According to DFT-PBEsol, L12 FeNi3 has an a-axis length of 3.488 Å, a ρ of 9.078 g/cm^3, a ⟨dNN⟩ of 2.466 Å and a mean nearest-neighbour (NN) distance of iron for a coordination number of 12 of 2.466 Å. Experiment gives it a = 3.555 Å (L1_2).
At the DFT-PBEsol level, SiO2 (Ima2) shows an a-axis length of 9.827 Å, a b lattice parameter of 8.641 Å and a c lattice constant of 5.147 Å.
According to DFT-PBEsol, Zr3C2 (R-3c) has an a-axis length of 5.704 Å, a c lattice constant of 16.06 Å, a ρ of 6.554 g/cm^3, a ⟨dNN⟩ of 2.301 Å and a smallest interatomic separation of 2.301 Å.
At the DFT-PBE level, ordered CdSn0.5Ge0.5O3 (R3, rhombohedral) shows an a-axis length of 5.388 Å and a c lattice constant of 15.19 Å.
According to DFT-PBEsol, Mn4Cu (R-3m) has an a-axis length of 2.450 Å, a c lattice constant of 30.50 Å, a ρ of 8.905 g/cm^3, a ⟨dNN⟩ of 2.384 Å and a smallest interatomic separation of 2.367 Å.
According to DFT-PBE, Cr substituting for Fe in bcc Fe (Im-3m) (1 in 32) (remark: doubtful) has an a-axis length of 2.841 Å, a mean dopant–neighbour distance over the 8 closest atoms of 2.457 Å and a per-atom volume change ΔV/V0 of 0.754 %.
At the DFT-PBE level, fcc indium shows an a-axis length of 4.789 Å, a ρ of 6.943 g/cm^3, a ⟨dNN⟩ of 3.386 Å and a smallest interatomic separation of 3.386 Å. Experiment gives In (face-centred tetragonal, I4/mmm) a density of 7.3 g/cm³ (293 K).
According to DFT-PBEsol, In2AlN2As (Pm) has an a-axis length of 6.349 Å, a b lattice parameter of 3.548 Å and a c lattice constant of 9.029 Å.
According to DFT-PBE, Ag substituting for Mg in MgZnO2 (P-4m2) (1 in 8) has an a-axis length of 3.325 Å, a c lattice constant of 4.516 Å, a mean dopant–neighbour distance over the 4 closest atoms of 2.222 Å and a per-atom volume change ΔV/V0 of 1.729 %.
At the DFT-PBEsol level, orthorhombic MgSiN2 (Pna21) shows an a-axis length of 5.278 Å, a b lattice parameter of 6.473 Å, a c lattice constant of 4.996 Å, a ρ of 3.129 g/cm^3, a ⟨dNN⟩ of 1.827 Å and a smallest interatomic separation of 1.738 Å. Measurements on MgSiN2 (Pna21) find a = 5.272, b = 6.473, c = 4.986 Å (300 K, time-of-flight neutron powder diffraction, on the paper's own axes) and a density of 3.14 g/cm³ (ceramic, 300 K).
According to DFT-r2SCAN, a Ti-for-Sc substitution in YScInN3 (P3m1, trigonal) (substitution level 1/4) has an a-axis length of 3.314 Å, a c lattice constant of 8.022 Å, a mean dopant–neighbour distance over the 6 closest atoms of 2.223 Å and a per-atom volume change ΔV/V0 of -1.510 %.
At the DFT-PBE level, ordered NaCl0.6I0.4 (C2/m, monoclinic) shows an a-axis length of 14.10 Å, a b lattice parameter of 4.284 Å, a c lattice constant of 10.55 Å, a ρ of 2.843 g/cm^3, a ⟨dNN⟩ of 2.898 Å and a β (conventional cell) of 119.5 degrees.
According to DFT-PBE, GeCSi10 (P1, triclinic) has an a-axis length of 3.777 Å, a b lattice parameter of 7.534 Å and a c lattice constant of 8.403 Å.
According to DFT-PBE, a Pb-for-Bi substitution in rhombohedral bismuth ferrite (R3c, rhombohedral) (substitution level 1/6) has an a-axis length of 5.599 Å, a c lattice constant of 13.97 Å, a mean dopant–neighbour distance over the 6 closest atoms of 2.566 Å and a per-atom volume change ΔV/V0 of -1.010 %.
According to DFT-PBEsol, an I-for-Se substitution in pyrite-type CdSe2 (substitution level 1/16) has an a-axis length of 6.661 Å, a mean separation between the doped site and its nearest neighbour (NN) of 2.927 Å and a per-atom volume change ΔV/V0 of 2.221 %.
According to DFT-PBEsol, a Te-for-As substitution in In3NPAs (P3m1, trigonal) (substitution level 1/9) has an a-axis length of 3.996 Å, a c lattice constant of 9.960 Å, a mean dopant–neighbour distance over the 4 closest atoms of 2.787 Å and a per-atom volume change ΔV/V0 of 1.128 %.
According to DFT-r2SCAN, CaMgF4 (P4/mmm, tetragonal) has an a-axis length of 3.650 Å and a c lattice constant of 5.256 Å.
At the DFT-r2SCAN level, a P-for-As substitution in wurtzite aluminum arsenide (P63mc, hexagonal) (substitution level 1/24) shows an a-axis length of 3.999 Å, a c lattice constant of 6.578 Å, a mean dopant–neighbour distance over the 4 closest atoms of 2.394 Å and a per-atom volume change ΔV/V0 of -0.452 %.
According to DFT-PBEsol, a Br-for-S substitution in a sheet of molybdenum disulfide (substitution level 1/24) has an a-axis length of 3.147 Å, a z_max − z_min of the atomic positions of 3.457 Å, a mean dopant–neighbour distance over the 3 closest atoms of 2.640 Å and a relative variation of the area per atom of 0.469 %.
At the DFT-r2SCAN level, RuNiSi2 (P21, monoclinic) shows an a-axis length of 4.559 Å, a b lattice parameter of 4.611 Å and a c lattice constant of 4.565 Å.
At the DFT-PBEsol level, Ga substituting for Ge (site 2 of 2) in a sheet of GeAsSe (1 in 8) shows an a-axis length of 5.038 Å, a b lattice parameter of 10.19 Å, a z_max − z_min of the atomic positions of 3.554 Å, a mean dopant–neighbour distance over the 4 closest atoms of 2.463 Å and a relative variation of the area per atom of 0.183 %.
At the DFT-PBE level, a Pt-for-Ni substitution (next to 4 Co, 6 Cu and 2 Ni) in CoNiCu2 (Cm, monoclinic) (Pt doping level: 25%) shows an a-axis length of 8.462 Å, a b lattice parameter of 2.537 Å, a c lattice constant of 8.889 Å, a mean dopant–neighbour distance over the 12 closest atoms of 2.584 Å and a per-atom volume change ΔV/V0 of 3.175 %.
At the DFT-PBEsol level, F substituting for O (site 2 of 3) in KLaTi2O6 (Amm2) (8.33% F) shows an a-axis length of 7.872 Å, a b lattice parameter of 5.512 Å, a c lattice constant of 5.512 Å, a mean dopant–neighbour distance over the 2 closest atoms of 2.143 Å and a per-atom volume change ΔV/V0 of 1.166 %.
According to DFT-PBE, P substituting for C (next to 3 Hf and 3 W) in Hf2W2C3 (R-3m) (1 in 12) has an a-axis length of 3.208 Å, a c lattice constant of 31.09 Å, a mean dopant–neighbour distance over the 6 closest atoms of 2.414 Å and a per-atom volume change ΔV/V0 of 3.167 %.
At the rVV10 level, litharge-type tin monoxide shows an a-axis length of 3.890 Å, a c lattice constant of 4.950 Å, a ρ of 5.972 g/cm^3, a ⟨dNN⟩ of 2.267 Å and a mean nearest-neighbour (NN) distance of tin for a coordination number of 4 of 2.267 Å. Experiment gives it a = 3.804, c = 4.826 Å (tetragonal PbO (B10) type) and a density of 6.45 g/cm³ (given as specific gravity).
At the DFT-PBE level, an O-for-N substitution in rock-salt indium nitride (Fm-3m, cubic) (O doping level: 12.5%) shows an a-axis length of 4.743 Å, a mean dopant–neighbour distance over the 6 closest atoms of 2.408 Å and a per-atom volume change ΔV/V0 of 2.250 %.
At the DFT (LDA) level, AgCdIn (Fmmm, orthorhombic) shows an a-axis length of 5.343 Å, a b lattice parameter of 9.466 Å, a c lattice constant of 9.626 Å, a ρ of 9.144 g/cm^3, a ⟨dNN⟩ of 2.811 Å and a smallest interatomic separation of 2.671 Å.
At the DFT (LDA) level, Ti2Nb3N5 (P-6m2) shows an a-axis length of 2.897 Å and a c lattice constant of 13.82 Å.
At the DFT-PBE level, Ga substituting for Ge (site 3 of 3) in Pd4GeSi (P-6) (1 in 6) shows an a-axis length of 6.653 Å, a c lattice constant of 7.003 Å, a mean dopant–neighbour distance over the 9 closest atoms of 2.627 Å and a per-atom volume change ΔV/V0 of 0.049 %.
According to DFT-PBE, cubic BaF2 (Fm-3m) has an a-axis length of 6.272 Å, a ρ of 4.720 g/cm^3, a ⟨dNN⟩ of 2.716 Å and a smallest interatomic separation of 2.716 Å. In experiments on it, a = 6.2 Å (cubic, 300 K) and the density is 4.89 g/cm³ (printed as specific gravity).
At the DFT-PBE level, an Au-for-Ir substitution in IrCu6Al (P4/mmm, tetragonal) (substitution level 1/4) shows an a-axis length of 3.744 Å, a c lattice constant of 7.237 Å, a mean dopant–neighbour distance over the 12 closest atoms of 2.661 Å and a per-atom volume change ΔV/V0 of 0.953 %.
According to PBE+D3(BJ), ordered InTe0.25Se0.375S0.375 (P3m1, trigonal) has an a-axis length of 4.057 Å, a c lattice constant of 33.04 Å, a ρ of 5.314 g/cm^3, a ⟨dNN⟩ of 2.665 Å and a mean nearest-neighbour (NN) distance of indium for a coordination number of 4 of 2.699 Å.